formula	space group	system	theory	theoretical bandgap energy [eV]	observed
Al$_{3}$Ni	#12	(010)-oriented surface, film 6.9 angstroms in thickness	rev-vdW-DF2	0.00	bulk Al3Ni (Pnma): band gap = 0 eV (metallic, no gap)
K2TaNbO6	I4mm	-	HSE06	3.19	KTa0.5Nb0.5O3 (alloy): band gap = 3.6 eV
MoNaO$_{2}$	#166	(11-20)-oriented surface, film 8.5 angstroms in thickness	PBEsol	0.00	-
diamond (C)	-	(110)-oriented surface, 3.8-Å-thick slab passivated with hydrogen	HSE06@PBE	3.59	bulk C (diamond, Fd-3m): band gap = 5.47 eV
NbO$_{4}$W	#8	atomically thin sheet, layer number N = 1	PBE	0.00	-
InAlSb2	R3m	(11-20) surface, 9.1 Å film	PBE	0.86	-
hexagonal Cl$_{3}$La	-	(10-10)-oriented surface, film 13.2 angstroms in thickness	HSE06	5.74	bulk Cl3La (P63/m): band gap = 7.0 eV
B2AlAsSb2	P3m1	(11-20) surface, 5.7 Å film	PBE	0.00	-
HfO$_{6}$Ta$_{2}$	#164	(10-10)-oriented surface, film 9.4 angstroms in thickness	RPBE	0.00	-
HfO$_{4}$Sn	#65	-	HSE06@PBE	4.17	-
HfO$_{4}$Si	#216	(110)-oriented surface, film 11.7 angstroms in thickness	r2SCAN	1.13	bulk HfO4Si (amorphous): band gap = 6.0 eV
CIn$_{2}$S	#156	(11-20)-oriented surface, film 7.6 angstroms in thickness	PBE	0.53	-
Ga2Al2As3Sb	R3m	(11-20) surface, 10.4 Å film	HSE06	1.31	-
SnGe	Imm2	(010) surface, 6.6 Å film, hydrogen-capped	PBEsol	0.84	-
As$_{2}$S$_{3}$	#14	atomically thin sheet, layer number N = 1	PBE+D3	2.05	bulk As2S3 (monoclinic, P21/c): band gap = 2.5 eV
O$_{8}$PbSiZr$_{2}$	#119	-	HSE06@PBE	3.82	-
orthorhombic GeNi	#62	(100)-oriented surface, film 10.8 angstroms in thickness	PBE	0.00	-
zinc-blende GaAs	F-43m	(110) surface, 4.1 Å film	HSE06@PBE	2.21	bulk GaAs (sphalerite, F-43m): band gap = 1.42 eV (298 K)
AgReO4	I41/a	(001) surface, 8.5 Å film	BLYP	1.95	-
Al$_{2}$As$_{2}$InSb	#44	(100)-oriented surface, film 6.3 angstroms in thickness	HSE06	0.72	-
Nb2W3	Fmmm	-	r2SCAN	0.00	-
GaAlPSb	R3m	(11-20) surface, 8.2 Å film	HSE06@PBE	1.43	-
CdI2-type GeI$_{2}$	-	atomically thin sheet, 2-layer-thick film	rev-vdW-DF2	2.03	bulk GeI2 (P-3m1): band gap = 2.59 eV (optical measurement)
GaP	#12	-	HSE06	1.43	GaP (phase not stated): band gap = 2.26 eV (near room temperature)